Computed values

Crystal, Space group, Theory, Volume per atom [Å³ per atom], experimental value
WC-type WN, -, SevenNet-l3i5 (machine-learned potential), 10.4, volume 10.23 Å³/atom (diffraction)
S1 Se1 W1, #160, CHGNet 0.3.0+D3(BJ) (machine-learned potential), 18.5, -
SiGe, Cm, GGA-PBEsol, 21.4, -
Al1 As1 In1 P1, #156, PET-OMat-S (machine-learned potential), 24.9, -
PtCo3Al4, P4/mmm, SevenNet-l3i5 (machine-learned potential), 12.3, -
CdZn4Se5, I-4m2, PET-OMat-S (machine-learned potential), 24.8, -
orthorhombic NiGe, Pnma, SevenNet-l3i5 (machine-learned potential), 13.6, volume 13.40 Å³/atom (diffraction)
beta-cristobalite SiO2, #227, GGA-PBE, 17.3, volume 15.04 Å³/atom (diffraction)
As3 Li4 P1 Zn4, #215, GGA-PBE, 17.3, -
InSbY3Al3N8, Pm, GGA-PBE, 14.3, -
Bi2Te3, R-3m, LDA, 33.2, volume 33.87 Å³/atom (diffraction)
Ca3GaAl2Sb, Imm2, GGA-PBE, 27.0, -